DFT results

Calculations on Y2PdGa [Fm-3m] with LDA yield an atomic volume of 20.9 Å3/atom.

Calculations on Ta<sub>2</sub>Nb<sub>2</sub>Cr<sub>6</sub>CoNi [P2/m, no. 10] with PBEsol yield an atomic volume of 13.1 Å3/atom.

With r²SCAN, we obtain for Al<sub>3</sub>GaSb<sub>2</sub>As<sub>2</sub> [Amm2, no. 38] an atomic volume of 27.3 Å3/atom.

Calculations on LaBiO<sub>2</sub>I<sub>2</sub> [P4mm, no. 99] with rev-vdW-DF2 yield an atomic volume of 25.5 Å3/atom.

Calculations on Tl<sub>2</sub>HgSe<sub>2</sub> [Pbam, no. 55] with HSE06 yield an atomic volume of 33.6 Å3/atom.

Calculations on BiS2 [C2/m] with HSE06+D3 yield an atomic volume of 24.1 Å3/atom.

With PET-OMAD-S (machine-learned potential), we obtain for Ca<sub>2</sub>Ag<sub>3</sub>In<sub>2</sub> [C2/m, no. 12] an atomic volume of 23.2 Å3/atom.

Calculations on Sr<sub>4</sub>MgIn<sub>3</sub> [R-3m, no. 166] with r²SCAN yield an atomic volume of 34.0 Å3/atom.

Calculations on Cu<sub>2</sub>ZnO<sub>3</sub> [Pmmn, no. 59] with MACE-MPA-0 (machine-learned potential) yield an atomic volume of 10.8 Å3/atom.

Calculations on GaAl<sub>2</sub>As<sub>3</sub> [P6<sub>3</sub>mc, no. 186] with HSE06 yield an atomic volume of 22.9 Å3/atom.

Calculations on Ti<sub>3</sub>Pt<sub>2</sub>NiSi<sub>3</sub> [P3m1, no. 156] with PET-OMat-S (machine-learned potential) yield an atomic volume of 16.2 Å3/atom.

With r²SCAN, we obtain for Sr2VN3 [C2/c] an atomic volume of 16.0 Å3/atom.

With MACE-MPA-0 (machine-learned potential), we obtain for IrRh<sub>2</sub>Co<sub>4</sub> [Imm2, no. 44] an atomic volume of 12.6 Å3/atom.

Calculations on V<sub>6</sub>Cr<sub>4</sub>MoIn [Immm, no. 71] with PBEsol yield an atomic volume of 13.1 Å3/atom.

With PET-OMat-S (machine-learned potential), we obtain for Sc<sub>2</sub>Pt<sub>7</sub>RhIn<sub>6</sub> [Pm, no. 6] an atomic volume of 18.0 Å3/atom.

With PBEsol, we obtain for Ba6HfZr3O14 [Amm2] an atomic volume of 15.7 Å3/atom.

Calculations on Al2BAs3 [Imm2] with PET-OMat-S+D3(BJ) (machine-learned potential) yield an atomic volume of 19.5 Å3/atom.

Calculations on CaMoO<sub>4</sub> [P2/c, no. 13] with PBEsol yield an atomic volume of 12.6 Å3/atom. As measured, CaMoO4 (I41/a) has a volume of 12.98 Å³/atom (diffraction).

With rMS-RPBEl, we obtain for Yb2AgAuIn4 [Amm2] an atomic volume of 23.5 Å3/atom.

With PBEsol, we obtain for Sc<sub>2</sub>TeSe [P6<sub>3</sub>/mmc, no. 194] an atomic volume of 21.7 Å3/atom.

With PET-MAD-S 1.6 (machine-learned potential), we obtain for Ti<sub>4</sub>MoBi [C2/m, no. 12] an atomic volume of 17.7 Å3/atom.

With HSE06, we obtain for Pd2Hf3Si4 [C2/m] an atomic volume of 16.2 Å3/atom.

Calculations on orthorhombic MnCoGe with r²SCAN yield an atomic volume of 13.0 Å3/atom.

Calculations on Zr6CuTe2 [P-62m] with PET-OMat-S (machine-learned potential) yield an atomic volume of 21.7 Å3/atom.

With r²SCAN, we obtain for Pb<sub>8</sub>Se<sub>3</sub>S<sub>5</sub> [P2/m, no. 10] an atomic volume of 27.7 Å3/atom.

Calculations on Li<sub>4</sub>IrO<sub>4</sub> [I4/m, no. 87] with PBEsol (remark: not the ground state) yield an atomic volume of 10.3 Å3/atom.

With r²SCAN, we obtain for Ta3WN4 [C2] an atomic volume of 10.6 Å3/atom.

Calculations on CaHgBr<sub>2</sub> [R-3m, no. 166] with PBEsol yield an atomic volume of 40.4 Å3/atom.

Calculations on Ca2BN2F [Pnma] with PET-MAD-S 1.6 (machine-learned potential) yield an atomic volume of 13.9 Å3/atom. As measured, Ca2BN2F (Pnma) has a volume of 13.91 Å³/atom (diffraction).

With r²SCAN, we obtain for In<sub>2</sub>Al<sub>2</sub>PSbAs<sub>2</sub> [Cmm2, no. 35] an atomic volume of 26.4 Å3/atom.

Calculations on La<sub>3</sub>Rh<sub>2</sub>CuIn<sub>3</sub> [P-62m, no. 189] with r²SCAN yield an atomic volume of 23.1 Å3/atom.

Calculations on Fe3Ge2 [R-3m] with r²SCAN (remark: doubtful) yield an atomic volume of 13.7 Å3/atom.